Simulation summary

BiTeCl in P63mc by DFT-LDA -> E_form -0.69 eV/atom; vs experimental value: formation enthalpy = -165 kJ/mol (give or take 0.023, at 298 K, from vapour pressures)
ordered Si0.5Ge0.5 in Pmma by PET-OMAD-S (machine-learned potential) -> E_form 0.01 eV/atom
NiZnInP in P3m1 by SevenNet-0 (machine-learned potential) -> E_form -0.19 eV/atom
ordered Sc0.4In0.4Ga0.2N in R3m by PET-OMat-S (machine-learned potential) -> E_form -0.66 eV/atom
ordered Ba0.5Sr0.5Hf0.5Zr0.5O3 in Pmmm by DFT (r2SCAN) (remark: doubtful: it includes the strain energy of another functional's geometry) -> E_form -3.66 eV/atom
Ta2NbW2C5 in R-3m by SCAN (remark: doubtful: it includes the strain energy of another functional's geometry) -> E_form -0.23 eV/atom
AgCu5Sn2 in Amm2 by DFT (PBEsol) -> E_form 0.03 eV/atom
ordered CaSe0.5Te0.5 in R3m by DFT (r2SCAN) -> E_form -1.81 eV/atom